DFT (LDA) predicts that D022 VAl3 in I4/mmm has a volume of 14.1 Å³/atom.
DFT (PBEsol) gives tetragonal Al1 Co1 Rh1 Ta1 in P4mm a volume of 13.4 Å³/atom.
DFT (PBEsol) gives CaCN2 in R-3m (at 2 GPa) a volume of 13.9 Å³/atom. Experimentally, CaCN2 (R-3m) at ambient pressure has a volume of 14.54 Å³/atom (diffraction).
MACE-MPA-0 (machine-learned potential) gives tetragonal calcium disilicide (CaSi2) in I4_1/amd a volume of 20.3 Å³/atom. Experiment gives CaSi2 (P-3m1) a volume of 22.25 Å³/atom (diffraction).
DFT (LDA) predicts that cubic titanium(II) fluoride (TiF2) in Fm-3m has a volume of 10.5 Å³/atom. In the lab, it shows a volume of 11.42 Å³/atom (diffraction).
EAM (force field) gives cubic gold (Au) in Fm-3m (+1% biaxial strain in the (001) plane) a volume of 17.0 Å³/atom. In the lab, unstrained Au (Fm-3m) shows a volume of 16.96 Å³/atom (diffraction).
DFT (PBE) gives rhombohedral yttrium hypocarbide (Y2C) in R-3m (-3% uniaxial strain along [0001]) a volume of 22.5 Å³/atom. As measured, unstrained Y2C (R-3m) has a volume of 22.71 Å³/atom (diffraction).
DFT (r2SCAN) predicts that tetragonal Hg1 Na2 S2 in I4/mmm has a volume of 25.8 Å³/atom.